DFT results

As measured, ZnTiO3 (R-3) has a band gap of 3.1 eV.
Q: What does PBEsol give for ZnTiO3 [Imma]?
A: The calculated band gap is 1.9 eV.

Task: estimate the revPBE+D3 result for ordered Ga₀.₅Al₀.₅As [Pmc2₁].
Answer: volume 23 Å³/atom

Q: What does PBEsol give for ordered Ta₀.₅Nb₀.₅N [P6̄] (+3% biaxial strain in the (0001) plane)?
A: The calculated band gap is 0.0 eV.

In experiments on InP (F-43m), the volume is 25.03 Å³/atom (diffraction).
Q: What does r2SCAN give for wurtzite InP [P6₃mc]?
A: The volume is 26 Å³/atom.

Q: What does PBEsol give for KNbH₃ [Pm3̄m] (-2% biaxial strain in the (111) plane) (remark: without LO-TO splitting)?
A: The highest zone-center phonon is 1511 cm-1.

Q: What does HSE06@PBE give for GeSi₂O₆ [C2] (+1.2% uniaxial strain along [001])?
A: The calculated smallest direct gap is 6.851 eV.

Task: estimate the optB88-vdW result for a two-dimensional crystal of PbCl₂.
Answer: electron effective mass 0.45 m_e

Task: estimate the r2SCAN result for FeTaO₄ [F222] (remark: doubtful: it includes the strain energy of another functional's geometry).
Answer: formation energy -2.5 eV/atom

Q: What does HSEsol give for HfWTe₄ [P2/m]?
A: The calculated band gap is 0.0 eV.

Q: What does PBE give for PtNiGeSi [P2₁] (-0.75% uniaxial strain along [100])?
A: The lattice constant a is 4.909 Å, the lattice constant b is 4.612 Å, the lattice constant c is 5.172 Å, the density is 10.21 g/cm³, the mean distance to the nearest neighbour is 2.423 Å and the shortest distance from Ni to its first shell of neighbours is 2.406 Å.

As measured, SrTiO3 (Pm-3m) has a band gap of 3.2 eV (bulk).
Q: What does GW (G0W0 from PBE) give for cubic SrTiO₃ [Pm3̄m]?
A: The calculated band gap is 3.4 eV.

Experiment gives GaN (P63mc) a volume of 11.52 Å³/atom (diffraction).
Task: estimate the GFN1-xTB (tight binding) result for beta-GaN.
Answer: volume 13 Å³/atom

Q: What does optB88-vdW give for Cs₂HgInBr₆ [P4/mmm]?
A: The formation energy is -1.7 eV/atom.

Experimentally, Bi2O3 (P-4b2) has a volume of 16.86 Å³/atom (diffraction).
Q: What does MACE-MPA-0 (machine-learned potential) give for Bi2O3 [P-4b2]?
A: The volume is 19 Å³/atom.

Task: estimate the PBE result for GeAl₂SnO₆ [R3].
Answer: calculated smallest direct gap 1.976 eV

Q: What does MACE-MPA-0 (machine-learned potential) give for MgCu2-type SrAl₂ [Fd3̄m]?
A: The formation energy is -0.3 eV/atom.